Task: estimate the PET-OMat-S (machine-learned potential) result for Ti6Ga2C (P4/mmm).
Answer: bulk modulus B0 127 GPa

Task: estimate the DFT-PBEsol result for KH₂PO₃S (Cm) (biaxially strained by +2% in the (001) plane).
Answer: CBM effective mass 0.45 m₀

Q: What does DFT-PBEsol give for MnCu₂TeO₆ (R3)?
A: The cell volume per atom is 10.4 Å^3/atom.

Task: estimate the PET-OMat-S (machine-learned potential) result for Cr₃GaC₂ (P6₃/mmc) (+1% [112̄0] uniaxial strain).
Answer: ΔE vs. the undeformed cell 0.847 meV per atom and uniaxial stress (+ tensile, − compressive) 2.575 GPa

Q: What does RPA@r2SCAN give for Ba₂HfO₄ (I4/mmm)?
A: The formation energy per atom is -3.45 eV atom⁻¹.

Q: What does evGW0@r2SCAN give for AuCl3 (P21/c) (-1% uniaxial strain along [100])?
A: The computed smallest valence-to-conduction band gap at the same k-point is 4.109 eV.

Task: estimate the hybrid DFT (HSE06) result for Co2Pt5Ni5 (C2/m).
Answer: magnetic moment 0.89 μ_B/atom

Task: estimate the MACE-MPA-0 (machine-learned potential) result for AgGaTe2 (I-42d) (+1.5% biaxial strain in the (001) plane).
Answer: cell volume per atom 32.1 Å^3/atom
Measurements on unstrained AgGaTe2 (I-42d) find a volume of 29.51 Å³/atom (diffraction).

Task: estimate the WC result for SnGeAs2 (I-42d).
Answer: electronic DOS in a window of about ±0.2 eV centered on the Fermi energy 0.281 states/eV per atom

Task: estimate the vdW-DF-C09 result for Li₂CrBr₄ (C2/m) (biaxially strained by +1.6% in the (010) plane).
Answer: magnetic moment 0.00 μ_B/atom

Q: What does HSEsol give for SrAgSb (P-6m2)?
A: The computed band gap is 0.23 eV.

Task: estimate the r2SCAN+rVV10 result for zinc titanium nitride (P3m1) (remark: doubtful: it includes the strain energy of another functional's geometry).
Answer: formation energy per atom -1.12 eV atom⁻¹

Task: estimate the r2SCAN+D3(BJ) result for C10H6Se2 (P-1).
Answer: CBM effective mass 1.40 m₀

Task: estimate the r2SCAN+D3(BJ) result for Ti₄S₆TeSe (P1).
Answer: mh* (harmonic average over directions) 0.630 m₀

Task: estimate the PET-OMat-S (machine-learned potential) result for Hg₅ZnS₂Te₄ (Cm) (remark: without LO-TO splitting).
Answer: top zone-centre optical mode 269 cm^-1

Q: What does DFT (r2SCAN) give for Hf₅C₄O (R3̄m)?
A: The cell volume per atom is 12.4 Å^3/atom.

Task: estimate the DFT (LDA) result for chromium selenide bromide (C2/m) (in the CrTeBr lattice).
Answer: largest on-site spin moment 3.476 Bohr magnetons

Q: What does hybrid DFT (HSE06) give for InB₃P₃As (Cm)?
A: The computed smallest valence-to-conduction band gap at the same k-point is 0.885 eV.

Task: estimate the DFT-PBEsol result for Ga₃Al₅As₈ (Cm) (Cm ordering, 58% unlike pairs).
Answer: computed smallest valence-to-conduction band gap at the same k-point 1.037 eV

Task: estimate the hybrid DFT (HSE06) result for Ca3In2O6 (I4/mmm) (at 3 GPa).
Answer: reflectivity at 589 nm 9.964 %, refractive index n (λ = 589 nm) 1.923, imaginary refractive index (589 nm) 0.000, refractive index n (λ = 193 nm) 2.313 and imaginary refractive index (193 nm) 0.359

Task: estimate the DFT-PBEsol result for Y₈Pd (P6̄2m).
Answer: cell volume per atom 28.7 Å^3/atom

Task: estimate the DFT-PBEsol result for AgAuIn₂S₄ (P222₁).
Answer: cell volume per atom 23.7 Å^3/atom

Q: What does PET-OMAD-S+D3(BJ) (machine-learned potential) give for ScZnGaO4 (R3m) (-1.2% biaxial strain in the (0001) plane)?
A: The cell volume per atom is 10.9 Å^3/atom.

Task: estimate the DFT-PBEsol result for BaSbO₃ (Pm3̄m) (2 GPa).
Answer: bulk modulus B0 146 GPa

Q: What does PET-MAD-S 1.6 (machine-learned potential) give for MgLa₃Ru (Pm3̄m) (biaxially strained by +0.5% in the (001) plane)?
A: The ΔE vs. the undeformed cell is 0.222 meV per atom and the average in-plane stress (tensile positive) is 0.209 GPa.

Task: estimate the DFT (r2SCAN) result for Ti2ZnN (P63/mmc) (+2.25% shear strain between [0001] and [11-20]).
Answer: avg. NN distance rNN 2.243 Å, minimum first-shell distance around Zn 2.771 Å and first-shell Zn bond distance (max.) 3.009 Å

Task: estimate the DFT (r2SCAN) result for Heusler TiCo₂Al (Fm3̄m).
Answer: formation energy per atom -0.61 eV atom⁻¹
Measurements on it find a formation enthalpy of -220 kJ/mol (powder, 298 K, high-temperature direct synthesis calorimetry).

Q: What does HSEsol give for Co₅Ti₆ (Immm) (in the Co₅Al₆ lattice)?
A: The electronic DOS in a window of about ±0.4 eV centered on the Fermi energy is 0.654 states/eV per atom.

Task: estimate the DFT (r2SCAN) result for pyrochlore Lu₂Pt₂O₇ ((111) in-plane biaxial strain of -3.6%, no out-of-plane cell relaxation).
Answer: avg. NN distance rNN 2.017 Å, minimum first-shell distance around O 1.972 Å and first-shell O bond distance (max.) 2.161 Å

Task: estimate the PBEsol+D3 result for SrGeF (R3̄m) (shear strain of +6.75% between the [11̄00] and [112̄0] directions).
Answer: computed band gap 0.54 eV

Task: estimate the DFT (LDA) result for Ta4TiV3Fe4 (P2/m).
Answer: electronic DOS in a window of about ±0.4 eV centered on the Fermi energy 1.181 states/eV per atom

Task: estimate the DFT (r2SCAN) result for CrIr₂ (Cm).
Answer: computed band gap 0.00 eV